Calculated properties

crystal, space group, theory, cell volume per atom [Å³ per atom], expt.
YNi4Si, P6/mmm, r2SCAN, 13.5, -
RbZn4P3, P4/mmm, r2SCAN, 20.6, "volume 20.74 Å³/atom (200 K, diffraction)"
trigonal TlBe₂F₅, #157, r²SCAN+rVV10, 12.9, TlBe2F5 (P2/c): volume 14.79 Å³/atom (diffraction)
triclinic Sr₄HfN₄, #2, PBE, 19.8, -
TlBe2I5, P31m, PBE, 40.6, -
Co4Si, R-3m, r2SCAN, 10.7, -
orthorhombic KCuMnSe₂, #66, r2SCAN, 22.9, -
monoclinic NaFe₂S₃, #11, r2SCAN, 22.5, -
CsRb4F5, R-3m, r²SCAN+rVV10, 22.7, -
orthorhombic CsRaCl₃, #62, r²SCAN+rVV10, 36.5, -
tetragonal CsLi₂AsS₄, #121, PBEsol, 24.4, -
monoclinic NaFe₂TiO₆, #5, r2SCAN, 12.7, -